Compound; Space group; System; Theory; Remark; Result; expt.
BiAuS2; No. 166; -; SCAN+rVV10; -; me* 0.23 mₑ; -
SnIn2MgN4; No. 121; -; r2SCAN; -; atomic volume 14.8 Å^3/atom; -
SrAl2C2; P-3m1; -; WC; -; heat of formation -0.18 eV/atom; -
Sn5C; No. 156; -; WC; -; DOS near EF (about ±0.2 eV) 0.302 states/eV per atom; -
NbZrN2; No. 59; -; r2SCAN; -; atomic volume 11.4 Å^3/atom; -
NaLiZnSe2; P3m1; -; PBEsol; doubtful; static k value 10.7; -
InGa3P3As; R3m; -1% biaxial strain in the (0001) plane; LAK; -; computed minimum direct band gap 1.187 eV; -
AlSb (aluminium antimonide); No. 194; (0001) biaxial strain, ε∥ = +2%, ε⊥ = 0; MACE-MPA-0 (machine-learned potential); without LO-TO splitting; highest phonon wavenumber at q = 0 (without LO–TO splitting) 210 cm^-1; unstrained AlSb (F-43m): highest zone-centre phonon 319 cm⁻¹ (infrared reststrahlen reflectivity)
AlCuTi; No. 129; -; MACE-MPA-0 (machine-learned potential); -; "elastic tensor component C44 97.83 GPa; Poisson's ratio (Hill) 0.301; longitudinal acoustic velocity (polycrystalline average) 6.336 km/s; transverse acoustic velocity vT in polycrystalline form 3.383 km/s; θD from the mean sound velocity 460.0 K"; -
FeSbAs; No. 31; -; MS1; -; atomic volume 17.1 Å^3/atom; -
β-gallium monosulfide; No. 194; +2% uniaxial deformation along [11-20]; r2SCAN+D3(BJ); -; "c-axis lattice parameter 15.43 Å; calculated density 3.893 g cm⁻³; ⟨dNN⟩ 2.324 Å; smallest first-neighbour distance of sulfur 2.324 Å; longest S–neighbour distance in the first coordination sphere 2.339 Å; average transverse strain -0.510 %"; "unstrained GaS (P63/mmc): density 3.86 g/cm³ (298 K); unstrained GaS (hexagonal, P63/mmc): c = 15.5 Å"
Rb2BaMgSb2; P-4m2; -; AK13; -; me* 0.39 mₑ; -
AlNiP; No. 216; -; r2SCAN; -; "length of lattice vector a 5.431 Å; calculated density 4.836 g cm⁻³; ⟨dNN⟩ 2.352 Å"; -
α-Sr2VO4; I4/mmm; +1% biaxial strain in the (001) plane; optB88-vdW; -; "DOS near EF (about ±0.2 eV) 0.356 states/eV per atom; spin polarization around the Fermi energy 83.87 %; maximum site-projected spin moment 0.726 μ_B"; -
Ga3CuP2Se2; No. 115; -; PBEsol; -; me* 0.07 mₑ; -
NiIr2La2; No. 71; (001) biaxial strain, ε∥ = +4.5%, ε⊥ = 0; HSE06; without LO-TO splitting; highest phonon wavenumber at q = 0 (without LO–TO splitting) 187 cm^-1; -